DFT results

* SnO<sub>2</sub> (space group Pbca, No. 61): HSE06 theoretical band gap 3.16 eV; vs measured: SnO2 (P42/mnm): band gap = 3.6 eV (n-type)
* Lu2S3 (space group Fddd): r²SCAN+rVV10 energy of formation -2.33 eV/atom
* Y2(SO4)3 (space group R-3c): an estimate of Ce³⁺'s light (PBEsol ΔSCF and a learned potential's force constants, scaled to measurement) estimated energy of Ce³⁺'s 5d-4f emission 3.93 eV
* Ca5Y4Ge10 (space group Amm2), (001) surface, another cut: r²SCAN surface energy 0.53 J/m2
* IrPS (space group Pca21): r²SCAN+rVV10 density 9.37 g/cm³, energy above competing phases -220 meV/atom, cohesive energy 5.64 eV/atom; vs measured: IrPS (pyrite type): density = 9.4 g/cm³ (298 K, X-ray density)
* alpha-NaFeO2-type SrHfN<sub>2</sub>: r²SCAN theoretical least direct gap 1.24 eV
* RaBaPt (space group R3m, No. 160): r²SCAN+rVV10 exfoliation energy 30.5 meV/Å², exfoliation energy without the dispersion term 22.8 meV/Å²
* K<sub>2</sub>MgSiS<sub>4</sub> (space group I-42m, No. 121): r²SCAN+rVV10 mean surface energy of the equilibrium shape 0.44 J/m², share of the equilibrium shape on its main form of face 53 %, flatness of the equilibrium shape 1, elongation of the equilibrium shape 2.11, sphericity of the equilibrium shape 0.87, formation energy of a 5 nm particle -1.294 eV per atom